Computed values

With PBE+U, we obtain for Gd4ZrNiBi9 in P2/c a volume of 29.1 Å³ per atom.
Calculations on SrCo₂As₂ in I4/mmm, No. 139 with DFT-PBE yield a volume of 18.4 Å³ per atom.
Calculations on Sn₃GeSi₃ in Cm, No. 8 with PET-OMAD-S (machine-learned potential) yield a volume of 26.0 Å³ per atom.
With DFT-PBEsol, we obtain for InGaN2 in P3m1 (+1% biaxial strain in the (0001) plane) a volume of 13.6 Å³ per atom.
Calculations on Eu₃Co₆Al₂ in Im3̄m, No. 229 with PBE+U yield a volume of 17.1 Å³ per atom.
Calculations on CdZnTe₂ in P3m1, No. 156 (-0.8% uniaxial strain along [1-100]) with DFT-PBEsol yield a volume of 30.9 Å³ per atom.
Calculations on Y₂Mn₂O₃S₃ in P4̄m2, No. 115 with DFT-PBEsol yield a volume of 15.6 Å³ per atom.
With DFT-PBE, we obtain for La₁₂Co₆In in Im3̄, No. 204 a volume of 27.7 Å³ per atom.
With DFT-PBE, we obtain for In3Au5O4 in C2/m (at 5 GPa) a volume of 18.5 Å³ per atom.
With PET-MAD-S 1.6 (machine-learned potential), we obtain for GeSi2 in Cm a volume of 21.0 Å³ per atom.
Calculations on Sn₂Ge₂SSe₂Te in Pm, No. 6 with rev-vdW-DF2 yield a volume of 26.3 Å³ per atom.
Calculations on β-Si₃N₄ (-0.8% biaxial strain in the (10-10) plane) with MACE-MPA-0 (machine-learned potential) yield a volume of 10.5 Å³ per atom. In experiments on unstrained Si3N4 (P63/m), the volume is 10.39 Å³/atom (150 K, diffraction).
With PET-OMat-S+D3(BJ) (machine-learned potential), we obtain for Zr₂S₃Se in P3m1, No. 156 a volume of 22.5 Å³ per atom.
With DFT-PBEsol, we obtain for Heusler LuCu2In in Fm-3m a volume of 16.8 Å³ per atom. Experimentally, it has a volume of 17.24 Å³/atom (diffraction).
With DFT-PBEsol, we obtain for Sb₄TeSe in P3̄m1, No. 164 (+1.5% uniaxial strain along [0001]) a volume of 28.9 Å³ per atom.
Calculations on Ga2Al2P3As in Amm2 with GFN1-xTB (tight binding) yield a volume of 22.0 Å³ per atom.